DFT (PBEsol) run on barium arsenide (Ba2As) (I4/mmm, no. 139) finished: lattice constant c = 17.80 Å, density = 5.425 g/cm³, mean distance to the nearest neighbour = 3.309 Å [experiment: a = 5.13, c = 17.36 Å (diffraction)]
rVV10 run on In2PbCl2Br2 (C2/m, no. 12) finished: electron effective mass = 0.50 m_e
DFT (PBEsol) run on TlHGeF6 (P1, no. 1) finished: computed band gap = 4.91 eV
DFT (PBEsol) run on Sc3Rh2Ag intermetallic (P4/mmm, no. 123) finished: resistivity times mean free path, ρλ (along c) = 11.35 10⁻¹⁶ Ω m², Poisson's ratio (Hill average) = 0.346, longitudinal speed of sound in a polycrystal = 4.950 km/s, transverse speed of sound in a polycrystal = 2.399 km/s, elastic Debye temperature = 310.6 K
HISS run on Cd2HgS2Te (Imm2) finished: volume = 28.0 Å³/atom
r2SCAN+SOC run on Cu3Sc3SiSe8 (P-4, no. 81), (001) in-plane biaxial strain of -1.2% finished: computed band gap = 1.36 eV
HSE06 hybrid DFT run on cubic distrontium silicide, (001) in-plane biaxial strain of +1.6% finished: computed smallest direct gap = 0.759 eV
DFT (PBEsol) run on ZrZn2Sb (I-4m2) (remark: without LO-TO splitting) finished: highest zone-center phonon = 205 cm-1
DFT (PBEsol) run on Ag3TaSSe3 (R3m, no. 160) (remark: without LO-TO splitting) finished: highest zone-center phonon = 378 cm-1
DFT (PBEsol) run on Ga4Se3S5 (P1), +1.2% biaxial strain in the (001) plane (remark: doubtful) finished: mean electronic relative permittivity = 8.525, long-wavelength refractive index (mean over directions) = 2.920
MS1 run on LaAlSb2S6 (R3m) finished: computed smallest direct gap = 1.204 eV
PET-OMat-S (machine-learned potential) run on barium strontium tantalum oxide (Ba3SrTa2O9) (P-3m1, no. 164) finished: volume = 16.0 Å³/atom [experiment: Ba3SrTa2O9 (P63/mmc): volume 16.34 Å³/atom (diffraction)]
optPBE-vdW run on antiperovskite Sr3SnO (Pm-3m, no. 221), under uniaxial strain of +1.6% in the [001] direction finished: energy relative to the unstrained cell = 1.562 meV/atom, uniaxial stress, positive in tension = 1.213 GPa
DFT (PBEsol) run on magnesium chromium chloride (MgCrCl6) (R-3, no. 148) finished: lattice constant a = 5.975 Å, lattice constant c = 16.09 Å, density = 2.894 g/cm³, mean distance to the nearest neighbour = 2.306 Å
DFT (PBEsol) run on AuGeAs2 (C2/m, no. 12) (remark: without LO-TO splitting) finished: highest zone-center phonon = 226 cm-1
optB86b-vdW run on zinc-blende cadmium selenide, under uniaxial strain of -1.5% in the [110] direction finished: computed band gap = 0.39 eV [experiment: unstrained CdSe (zincblende, F-43m): band gap 1.7 eV (300 K)]